HISS run on TaRuFeTl (F4̄3m) (remark: without LO-TO splitting) finished: highest optical phonon frequency at Γ = 255 cm^-1
vdW-DF3-opt2 run on KHgCl₃ (Pm3̄m) (remark: without LO-TO splitting) finished: highest optical phonon frequency at Γ = 243 cm^-1
AM05 run on Ba2YNbO6 (Fm-3m) (remark: without LO-TO splitting) finished: highest optical phonon frequency at Γ = 797 cm^-1 [expt.: highest zone-centre phonon 806 cm⁻¹ (powder, Raman)]
PET-OMAD-S (machine-learned potential) run on Sc₃ZrIr₂Rh₂ (P4mm) (remark: without LO-TO splitting) finished: highest optical phonon frequency at Γ = 315 cm^-1
DFT-HSE06 run on InGeSb (R3m) (remark: without LO-TO splitting) finished: highest optical phonon frequency at Γ = 193 cm^-1
DFT-HSE06 run on Ba₅AgZn₄ (P4/mmm) (remark: without LO-TO splitting) finished: highest optical phonon frequency at Γ = 96 cm^-1
PET-OMat-S (machine-learned potential) run on Pd₉NiSb₂ (P4/mmm) (remark: without LO-TO splitting) finished: highest optical phonon frequency at Γ = 204 cm^-1
MACE-MPA-0 (machine-learned potential) run on ScAlSi₂ (P3̄m1) (remark: without LO-TO splitting) finished: highest optical phonon frequency at Γ = 384 cm^-1
DFT-PBEsol run on Cs₂HfF₄Br₂ (C2/m) (remark: without LO-TO splitting) finished: highest optical phonon frequency at Γ = 573 cm^-1
r2SCAN+D3(BJ) run on C₇H₁₀O₅ (P1) (remark: without LO-TO splitting) finished: highest optical phonon frequency at Γ = 3259 cm^-1
MACE-MPA-0 (machine-learned potential) run on Zr₃NbMn₄ (Pmmm) (remark: without LO-TO splitting) finished: highest optical phonon frequency at Γ = 200 cm^-1
DFT (LDA) run on TiCo4Pt (F-43m) (remark: without LO-TO splitting) finished: highest optical phonon frequency at Γ = 400 cm^-1
DFT-r2SCAN run on Mg3Hg3S4Se2 (P3m1) (remark: without LO-TO splitting) finished: highest optical phonon frequency at Γ = 364 cm^-1
PET-MAD-S 1.6 (machine-learned potential) run on SrMoS₃ (Pm3̄m) (remark: without LO-TO splitting) finished: highest optical phonon frequency at Γ = 379 cm^-1
DFT-PBEsol run on Tl2MnFCl3 (Immm) (remark: not the ground state; without LO-TO splitting) finished: highest optical phonon frequency at Γ = 393 cm^-1
DFT-PBEsol run on CsErO₂ (R3̄m) (remark: without LO-TO splitting) finished: highest optical phonon frequency at Γ = 455 cm^-1
DFT-PBEsol run on MnRuGe (P63/mmc) (remark: without LO-TO splitting) finished: highest optical phonon frequency at Γ = 276 cm^-1
PET-MAD-S 1.6 (machine-learned potential) run on Pb₃SnSe₃Te (Amm2) (remark: without LO-TO splitting) finished: highest optical phonon frequency at Γ = 134 cm^-1
PET-MAD-S 1.6 (machine-learned potential) run on CdZn₂HgTe₄ (I4̄) (remark: without LO-TO splitting) finished: highest optical phonon frequency at Γ = 179 cm^-1
PET-OMAD-S (machine-learned potential) run on Pb₃Si₄C₂Ge₅ (R3m) (remark: without LO-TO splitting) finished: highest optical phonon frequency at Γ = 723 cm^-1
SevenNet-0+D3(BJ) (machine-learned potential) run on ordered AlAs₀.₂Sb₀.₈ (I4̄) (remark: without LO-TO splitting) finished: highest optical phonon frequency at Γ = 304 cm^-1
r2SCAN+D3(BJ) run on SbCl₅ (P2₁/c), at 4 GPa (remark: without LO-TO splitting) finished: highest optical phonon frequency at Γ = 407 cm^-1
DFT-r2SCAN run on USi₃ (Pm3̄m), +1.5% biaxial strain in the (001) plane, other dimensions held (remark: without LO-TO splitting) finished: highest optical phonon frequency at Γ = 297 cm^-1
SevenNet-l3i5 (machine-learned potential) run on Ti₂Co₃NiSi₄ (C222) (remark: without LO-TO splitting) finished: highest optical phonon frequency at Γ = 544 cm^-1